| formula | symmetry | case | functional | remark | result | expt. |
|---|---|---|---|---|---|---|
| VWRhNi | Pmmm | with the lattice vectors of VWRhPt | r²SCAN | - | electronic DOS in a window of about ±0.2 eV centered on the Fermi energy 0.708 states/eV per atom; average electron speed at the Fermi level 4.166 10⁵ m/s; largest local magnetic moment (spin contribution) 0.054 μ_B | - |
| BaCaAu2Ag2 | P-3m1 | at 8 GPa | LDA (VWN) | - | electronic DOS in a window of about ±0.2 eV centered on the Fermi energy 0.308 states/eV per atom | - |
| orthorhombic OsB2 | Pmmn | - | rMS-RPBEl | - | electronic DOS in a window of about ±0.2 eV centered on the Fermi energy 0.199 states/eV per atom | - |
| W2IrNi | Pmm2 | under uniaxial strain of +3% in the [100] direction | r²SCAN | - | electronic DOS in a window of about ±0.2 eV centered on the Fermi energy 0.620 states/eV per atom; average electron speed at the Fermi level 4.310 10⁵ m/s; σ (uniaxial, tension positive) 12.67 GPa | - |
| W6RhNi | Pm-3 | - | HSE | - | electronic DOS in a window of about ±0.2 eV centered on the Fermi energy 0.938 states/eV per atom | - |
| PbO2 | I41/amd | +3% biaxial strain in the (100) plane | r2SCAN+SOC | - | electronic DOS in a window of about ±0.2 eV centered on the Fermi energy 0.627 states/eV per atom | - |
| Rh3Pt | Pm-3m | - | r²SCAN | - | electronic DOS in a window of about ±0.2 eV centered on the Fermi energy 1.522 states/eV per atom; average electron speed at the Fermi level 4.295 10⁵ m/s; Drude plasma energy ħω_p averaged over directions 9.469 eV; direction-averaged ρλ 3.326 10⁻¹⁶ Ω m²; ΔE (vs. I4/mmm phase) 4.31 meV per atom | - |
| manganese diantimonide (MnSb2) | Pnnm | - | HSE | doubtful: it relaxed to a cell whose proportions differ from the given one's by over 8% | electronic DOS in a window of about ±0.2 eV centered on the Fermi energy 0.246 states/eV per atom; spin polarization around the Fermi energy 37.06 %; largest local magnetic moment (spin contribution) 4.544 μ_B | ordered moment 2.7 μB (for Mn, 4 K, powder neutron diffraction) |
| rhenium (Re) | Pm-3n | - | GGA-PBEsol | - | electronic DOS in a window of about ±0.2 eV centered on the Fermi energy 1.035 states/eV per atom | - |
| SrAu2Cd | R-3m | with the lattice vectors of SrAu2In | r²SCAN | - | electronic DOS in a window of about ±0.2 eV centered on the Fermi energy 0.381 states/eV per atom; average electron speed at the Fermi level 8.770 10⁵ m/s; Drude plasma energy ħω_p averaged over directions 5.887 eV; ω_p (basal plane) 6.727 eV; direction-averaged ρλ 14.56 10⁻¹⁶ Ω m²; (ρλ)_ab 11.57 10⁻¹⁶ Ω m² | - |
| ReSeTe | P3m1 | with the lattice vectors of CrSeTe | v2-sregTM | - | electronic DOS in a window of about ±0.2 eV centered on the Fermi energy 0.778 states/eV per atom; average electron speed at the Fermi level 2.901 10⁵ m/s; spin polarization around the Fermi energy 50.93 %; largest local magnetic moment (spin contribution) 1.161 μ_B | - |
| Ti4TaC4 | I4/m | - | HSE | - | electronic DOS in a window of about ±0.2 eV centered on the Fermi energy 0.315 states/eV per atom | - |
| full-Heusler HfRh2Al | - | - | LAK | - | electronic DOS in a window of about ±0.2 eV centered on the Fermi energy 0.759 states/eV per atom; average electron speed at the Fermi level 3.511 10⁵ m/s | - |
| TaTi3Ge2 | I4mm | - | DFT-LDA | - | electronic DOS in a window of about ±0.2 eV centered on the Fermi energy 0.720 states/eV per atom | - |
| TiP-type hafnium monophosphide | - | - | HSE | - | electronic DOS in a window of about ±0.2 eV centered on the Fermi energy 0.211 states/eV per atom | - |
| Hf3Ti2In | Cmmm | - | AM05 | - | electronic DOS in a window of about ±0.2 eV centered on the Fermi energy 1.240 states/eV per atom | - |
| β-Sn | I41/amd | +0.5% uniaxial strain along [100] | WC | - | electronic DOS in a window of about ±0.2 eV centered on the Fermi energy 0.485 states/eV per atom; average electron speed at the Fermi level 12.46 10⁵ m/s | - |
| ZrAgGa2 | P4/mmm | - | vdW-DF-cx | - | electronic DOS in a window of about ±0.2 eV centered on the Fermi energy 0.361 states/eV per atom; average electron speed at the Fermi level 6.199 10⁵ m/s | - |
| MgAu2Ga | P4/mmm | - | TM | - | electronic DOS in a window of about ±0.2 eV centered on the Fermi energy 0.281 states/eV per atom | - |
| Nb3Pb | Cmcm | - | HISS | - | electronic DOS in a window of about ±0.2 eV centered on the Fermi energy 0.564 states/eV per atom | - |
| C5Ge2Si3 | Imm2 | - | r²SCAN | - | electronic DOS in a window of about ±0.2 eV centered on the Fermi energy 0.285 states/eV per atom | - |
| MoNbAl2 | P4/mmm | - | DFT-LDA | - | electronic DOS in a window of about ±0.2 eV centered on the Fermi energy 0.665 states/eV per atom; average electron speed at the Fermi level 5.362 10⁵ m/s | - |
| MgPtSn | F-43m | - | GGA-PBEsol | - | electronic DOS in a window of about ±0.2 eV centered on the Fermi energy 0.427 states/eV per atom; average electron speed at the Fermi level 9.627 10⁵ m/s; isotropic shear modulus μ (Hill approximation) 34.39 GPa; Hill-averaged Young's modulus 92.67 GPa; C11 144.8 GPa; C12 79.25 GPa | - |
| BaCu3O4 | Cmmm | (010) biaxial strain, ε = +3% | PBEsol+D3(BJ) | - | electronic DOS in a window of about ±0.2 eV centered on the Fermi energy 0.345 states/eV per atom; spin polarization around the Fermi energy -0.16 %; largest local magnetic moment (spin contribution) 0.199 μ_B | - |
| La2CuAgGe2 | P-6m2 | - | HISS | - | electronic DOS in a window of about ±0.2 eV centered on the Fermi energy 0.154 states/eV per atom | - |
| base-centered orthorhombic (BCO) NiTi | - | (001) biaxial strain, ε = -1% | HSE | - | electronic DOS in a window of about ±0.2 eV centered on the Fermi energy 0.251 states/eV per atom; average electron speed at the Fermi level 4.009 10⁵ m/s; energy difference ΔE with respect to the unstrained lattice 1.590 meV per atom; average of the two in-plane principal stresses (tension taken as positive) -2.234 GPa | - |
| Pt2AgAu | P2/m | +2% biaxial strain parallel to (001), zero out-of-plane strain | rev-vdW-DF2 | - | electronic DOS in a window of about ±0.2 eV centered on the Fermi energy 0.560 states/eV per atom; average electron speed at the Fermi level 5.549 10⁵ m/s; energy difference ΔE with respect to the unstrained lattice 16.97 meV per atom; average of the two in-plane principal stresses (tension taken as positive) 7.992 GPa | - |
| γ-TiCu | - | shear strain of +4.5% between the [100] and [001] directions | r²SCAN | - | electronic DOS in a window of about ±0.2 eV centered on the Fermi energy 0.569 states/eV per atom; average electron speed at the Fermi level 3.867 10⁵ m/s; energy difference ΔE with respect to the unstrained lattice 8.014 meV per atom; shear stress 3.999 GPa | - |
| ordered ScTe0.5S0.5 | R3m | (11-20) biaxial strain, ε = +2% | vdW-DF | doubtful: the average over energy may be far from the value at the Fermi level itself, and can even change the other way | electronic DOS in a window of about ±0.2 eV centered on the Fermi energy 0.299 states/eV per atom | - |
| RuRhZnSn | F-43m | - | OFR2 | - | electronic DOS in a window of about ±0.2 eV centered on the Fermi energy 0.301 states/eV per atom; average electron speed at the Fermi level 7.500 10⁵ m/s | - |
| TiTaNbRh | F-43m | with the lattice vectors of TiTaMoRh | DFT-LDA | - | electronic DOS in a window of about ±0.2 eV centered on the Fermi energy 0.784 states/eV per atom | - |
| SrAg2GaGe | I4mm | - | HSE | - | electronic DOS in a window of about ±0.2 eV centered on the Fermi energy 0.326 states/eV per atom; isotropic shear modulus μ (Hill approximation) 29.22 GPa; Hill-averaged Young's modulus 75.46 GPa; C11 113.7 GPa; C12 11.24 GPa; C13 49.80 GPa | - |